Calculations on SrCaZnP<sub>2</sub> in Cmc2<sub>1</sub>, no. 36 ((001) plane strained biaxially by -2%) with HSE06 yield a cell volume per atom of 23.0 Å^3/atom.
Experiment gives TiIr (P4/mmm) a volume of 14.74 Å³/atom (diffraction). Calculations on TiIr in Pm-3m with vdW-DF3-opt1 yield a cell volume per atom of 14.8 Å^3/atom.